Computed values

Q: What does r2SCAN meta-GGA give for AlB2-type MgB2 (P6/mmm)?
A: The density of states N(E) averaged over approximately E_F ± 0.2 eV is 0.219 states/eV per atom, the ⟨v_F⟩ is 8.732 10⁵ m/s, the Drude plasma energy ħω_p averaged over directions is 7.114 eV, the basal-plane Drude plasma energy ħω_p is 7.264 eV, the c-axis Drude plasma frequency is 6.803 eV and the ρ_0λ averaged over transport directions is 9.266 10⁻¹⁶ Ω m².
In experiments on MgB2 (P6/mmm), the plasma energy is 6.3 eV (roughly, along c, from the spectral weight below 1.7 eV, at room temperature, by ellipsometry and reflectivity, on a single crystal) and the plasma energy is 6.3 eV (in the basal plane, 295 K, ellipsometry and reflectivity).

Task: estimate the r²SCAN+SOC result for TiTaNb2 (Fm-3m).
Answer: density of states N(E) averaged over approximately E_F ± 0.2 eV 1.784 states/eV per atom and ⟨v_F⟩ 4.126 10⁵ m/s

Q: What does r2SCAN meta-GGA give for AgAl3 (P6_3/mmc) (cell parameters taken from IrAl3)?
A: The density of states N(E) averaged over approximately E_F ± 0.2 eV is 0.391 states/eV per atom.

Q: What does GGA-PBE give for RhCuAl (F-43m) (on the lattice of AgCuAl)?
A: The density of states N(E) averaged over approximately E_F ± 0.2 eV is 0.529 states/eV per atom and the ⟨v_F⟩ is 5.171 10⁵ m/s.

Q: What does GGA-PBEsol give for Ti2CS (P63/mmc)?
A: The density of states N(E) averaged over approximately E_F ± 0.2 eV is 0.246 states/eV per atom.

Q: What does AM05+SOC give for B2 MgLa (Pm-3m)?
A: The density of states N(E) averaged over approximately E_F ± 0.2 eV is 0.996 states/eV per atom and the ⟨v_F⟩ is 3.658 10⁵ m/s.

Task: estimate the GGA-PBE result for silver (Ag).
Answer: density of states N(E) averaged over approximately E_F ± 0.2 eV 0.273 states/eV per atom and ⟨v_F⟩ 14.03 10⁵ m/s

Task: estimate the DFT-LDA result for MgLi2In (Fm-3m).
Answer: density of states N(E) averaged over approximately E_F ± 0.2 eV 0.289 states/eV per atom and ⟨v_F⟩ 10.16 10⁵ m/s